[DFT (r2SCAN)] Ni5AsTe2, 2D sheet: workfunction = 4.30 eV
[r²SCAN+D3(BJ)-ATM] Sr2RuGa [R3m]: E_f = -0.21 eV atom⁻¹
[DFT (r2SCAN)] CaPd4In2Sn [R-3m], neutral In-on-Pd antisite (14-fold site), 32-atom cell: mean outward displacement of first-shell atoms from the defect site = 0.041 angstrom, maximum displacement of a host atom from its unrelaxed position = 0.178 angstrom
[DFT (r2SCAN)] hexagonal germanium dioxide, point defect Li_Ge, substituted fraction x = 1/9: total spin moment ms of the cell = 3 μB, maximum site-projected spin moment = 0.763 μB
[MS1] Mg3Zr2 [R-3m]: density of electronic states g(E) within roughly 0.4 eV on either side of the Fermi level = 0.743 states/eV per atom
[SevenNet-l3i5 (machine-learned potential)] Cs2CrF6 [Fm-3m]: cell volume per atom = 21.5 Å³ per atom; vs measured: volume = 20.40 Å³/atom (diffraction)
[hybrid DFT (HSE06)] Pt3Cu5 [R-3m], neutral point defect Pt_Cu (site 1 of 3), 32 atoms/cell: density of electronic states g(E) within roughly 0.4 eV on either side of the Fermi level = 0.371 states/eV per atom
[DFT (r2SCAN)] dicobalt germanide (Co2Ge) [Pnma] (remark: doubtful): E_f = -0.01 eV atom⁻¹
[hybrid DFT (HSE06)] Sr4Bi2O(100) [I4mm], film 9.9 angstroms in thickness: computed band-gap energy = 0.57 eV
[DFT (r2SCAN)] BaSr2Pd2(100) [Cmc2_1], film 8.9 angstroms in thickness: mean NN distance = 2.944 angstrom, distance between the top and bottom atomic planes of the slab = 7.171 angstrom, smallest interatomic separation = 2.728 angstrom
[DFT (r2SCAN)] TiSn3S4Te4 [C2/m], point defect Cl_S, substituted fraction x = 1/12: a-axis length = 13.01 angstrom, unit-cell parameter b = 8.499 angstrom, lattice constant c = 7.354 angstrom, average distance from the dopant site to its 3 nearest neighbors = 2.795 angstrom, ΔV/V (per-atom volumes) = 0.768 %
[r²SCAN+rVV10] RhCu3 [I4/mmm], point defect Ag_Cu (site 1 of 2), substituted fraction x = 1/24: density of electronic states g(E) within roughly 0.4 eV on either side of the Fermi level = 0.804 states/eV per atom